According to GGA-PBE, TiVGe2Si2 (F222) has a calculated band-gap energy of 0.00 eV.
According to r²SCAN, AlCu (#221) (remark: doubtful: the cell is unstable against strain in DFT) has a c$_{11}$ of 126.2 GPa, a c$_{12}$ of 137.0 GPa and a c$_{44}$ of 62.57 GPa.
According to PBE+D3(BJ), beta-InSe (#194) (biaxially strained by -4.5% in the (0001) plane, cell otherwise fixed) has a mean nearest-neighbor separation of 2.617 Å, a shortest In nearest-neighbour distance of 2.617 Å and a distance from indium to the furthest atom in its first coordination sphere of 2.763 Å.
According to GGA-PBEsol, Ga$_7$N$_4$P$_3$ (#160) (uniaxial strain ε = +2% along [0001]) has a total energy per atom referenced to zero strain of 3.939 meV per atom and an axial stress under uniaxial loading (tensile positive) of 4.313 GPa.
According to MACE-MPA-0 (machine-learned potential), MgY2Te4 (P-6m2) (+1% biaxial strain in the (0001) plane) has a minimum optical phonon frequency ω$_{min}$ at the Γ point (imaginary modes negative) of 36.23 cm⁻¹.
According to PET-OMAD-S (machine-learned potential), Pb3ZnS2Se2 (I4/mmm) (remark: without LO-TO splitting) has a highest optical phonon frequency at Γ of 174 cm⁻¹.
At the LDA level, Zn$_3$HgCdS$_5$ (#160) ((11$\bar{2}$0) biaxial strain, ε = -2.25%) shows an effective mass of electrons of 0.11 mₑ.
At the PET-OMAD-S (machine-learned potential) level, Ta$_7$ZrC$_8$ (#10) (under 5 GPa) shows a V/N of 10.9 Å³/atom.
At the GGA-PBEsol level, ordered Cd$_{0.5}$Zn$_{0.5}$S (#160) shows a V/N of 21.8 Å³/atom.
According to LDA, ordered RuGe$_{0.5}$Si$_{0.5}$ (#4) (uniaxial strain ε = -1.5% along [010]) (remark: doubtful: the gap is so narrow that the bands may be crossed or inverted) has a calculated smallest direct gap of 0.265 eV. In the lab, unstrained RuGe0.5Si0.5 (alloy, P213) shows a band gap of 0.2 eV (electrical transport).
According to GGA-PBEsol, β-Nb$_2$N (biaxially strained by +2.4% in the (0001) plane, cell otherwise fixed) has a N(E) within ~0.2 eV of E$_F$ of 0.418 states/eV per atom, a total energy per atom referenced to zero strain of 28.16 meV per atom and a mean in-plane stress σ$_∥$ (positive = tensile) of 13.28 GPa.
At the rev-vdW-DF2 level, TaSiC2 (Pm) (-2.25% uniaxial strain along [001]) shows a calculated band-gap energy of 0.00 eV.
According to GGA-PBE, Li2TaNbS6 (R3) has a density of 3.992 g/cm3, a mean nearest-neighbor separation of 2.394 Å, a cell parameter a of 6.238 Å, a length of lattice vector c of 17.78 Å and an avg. NN distance at the S site (4 neighbors) of 2.547 Å.
According to GGA-PBEsol, TaTiSi$_2$ (#25) has a V/N of 14.8 Å³/atom.
At the r²SCAN level, Cr$_2$Y$_2$BaO$_7$ (#12) shows a calculated band gap on the k-point mesh, which may exceed the true gap (0 if below 0.1 eV) of 2.40 eV.
At the GGA-PBEsol level, PtInAl (F-43m) (+2.4% biaxial strain in the (001) plane) shows a N(E) within ~0.2 eV of E$_F$ of 0.388 states/eV per atom, an average v$_F$ of 10.60 10⁵ m/s, a total energy per atom referenced to zero strain of 9.547 meV per atom and a mean in-plane stress σ$_∥$ (positive = tensile) of 3.296 GPa.